Calculated properties

MgO (Pm-3m) by PBE0 => volume per atom 9.0 Å^3/atom; vs measured: MgO (Fm-3m): volume 9.35 Å³/atom (300 K, diffraction)
Pb2Bi2Se4S (P-3m1) by HSE06+D3 => volume per atom 27.0 Å^3/atom
Pd$_{5}$TlAs (P4/mmm) by Eliashberg theory (on r2SCAN's linear response, with PBEsol's spin-orbit correction) => linear specific heat coefficient γ$_{el}$ (r2SCAN, incl. any SOC correction) 2.80 mJ/(mol K²), anisotropic Eliashberg T$_{c}$ (r2SCAN, with any spin-orbit correction) 0.0 K, total EPC strength 0.12, T$_{c}$ from the isotropic Eliashberg equations using r2SCAN with any SOC correction applied 0.0 K, λ × mean-squared phonon energy from r2SCAN (SOC correction included, if any) 27 meV², ω$_{ln}$ 12.1 meV
chalcopyrite silver gallium selenide by G0W0@r2SCAN => G0W0 Fermi surface complexity factor for electrons 0.9, electron effective mass m* from single-shot GW along the axis of smallest mass 0.11 m0, G₀W₀ conduction-band effective mass in the heavy-mass direction 0.12 m0, assured Fermi surface complexity factor for electrons from G0W0 0.9, assured electron density-of-states effective mass (G0W0) 0.12 m0